Calculated properties

GGA-PBE run on L21 GdAu2In finished: modulus of elasticity in shear = 20 GPa, Young's modulus of elasticity = 55 GPa
r2SCAN+rVV10 run on CuZnI3 (Cm) finished: modulus of elasticity in shear = 12 GPa, Young's modulus of elasticity = 30 GPa
r²SCAN run on Na2La2Ti3O10 (I4/mmm) finished: modulus of elasticity in shear = 67 GPa, Young's modulus of elasticity = 173 GPa
GGA-PBE run on LaYS2 (R-3m) finished: modulus of elasticity in shear = 41.8 GPa, Young's modulus of elasticity = 108 GPa
r²SCAN run on CrBe2 Laves phase finished: modulus of elasticity in shear = 168 GPa, Young's modulus of elasticity = 346 GPa
r²SCAN run on dimolybdenum carbide (P-3m1) finished: modulus of elasticity in shear = 151 GPa, Young's modulus of elasticity = 385 GPa [observed: Mo2C (Pbcn): shear modulus = 139 GPa (ultrasonic pulse-echo); Mo2C (β, hcp, P63/mmc): Young's modulus = 533 GPa]
r²SCAN run on CdTi2SnO6 (R-3) finished: modulus of elasticity in shear = 26 GPa, Young's modulus of elasticity = 64 GPa
r²SCAN run on CeOs2 (Fd-3m) finished: modulus of elasticity in shear = 24 GPa, Young's modulus of elasticity = 70 GPa
r²SCAN run on ThIrAl2Si (I4mm) finished: modulus of elasticity in shear = 66 GPa, Young's modulus of elasticity = 168 GPa
r²SCAN run on Os3Al5 (P4/mmm) finished: modulus of elasticity in shear = 132.4 GPa, Young's modulus of elasticity = 329 GPa
GGA-PBE run on Ta7Nb3Ir3Pt7 (Pmm2) finished: modulus of elasticity in shear = 64.3 GPa, Young's modulus of elasticity = 177 GPa
r²SCAN run on SbAs2 (P-3m1) finished: modulus of elasticity in shear = 22.3 GPa, Young's modulus of elasticity = 54.9 GPa
r²SCAN run on Ca2(CN2)Cl2 (C2/m) finished: modulus of elasticity in shear = 25 GPa, Young's modulus of elasticity = 64 GPa
r²SCAN run on YAgGe (P6_3mc) finished: modulus of elasticity in shear = 49 GPa, Young's modulus of elasticity = 125 GPa
r²SCAN run on Zr3Pt (I-42m) finished: modulus of elasticity in shear = 33 GPa, Young's modulus of elasticity = 91 GPa
r²SCAN run on LaCuPb (P6_3/mmc) finished: modulus of elasticity in shear = 40 GPa, Young's modulus of elasticity = 100 GPa
r²SCAN run on Co2AlGeSi (P3m1) finished: modulus of elasticity in shear = 94 GPa, Young's modulus of elasticity = 239 GPa
r²SCAN run on Li2CdSi (F-43m) finished: modulus of elasticity in shear = 40 GPa, Young's modulus of elasticity = 96 GPa
r²SCAN run on Fe3NiBeSi3 (R3) finished: modulus of elasticity in shear = 122.2 GPa, Young's modulus of elasticity = 305 GPa
r²SCAN run on Re4CoOs2Ir (Amm2) finished: modulus of elasticity in shear = 235 GPa, Young's modulus of elasticity = 587 GPa
r²SCAN run on thallium magnesium chloride (Pm-3m) finished: modulus of elasticity in shear = 22 GPa, Young's modulus of elasticity = 54 GPa
r²SCAN run on La4Pt2CdAs3 (P3m1) finished: modulus of elasticity in shear = 11 GPa, Young's modulus of elasticity = 31 GPa
r²SCAN run on Hf2Mo3Re (P6_3/mmc) finished: modulus of elasticity in shear = 68.1 GPa
r²SCAN run on Cu2Be (I4/mcm) finished: modulus of elasticity in shear = 61 GPa, Young's modulus of elasticity = 161 GPa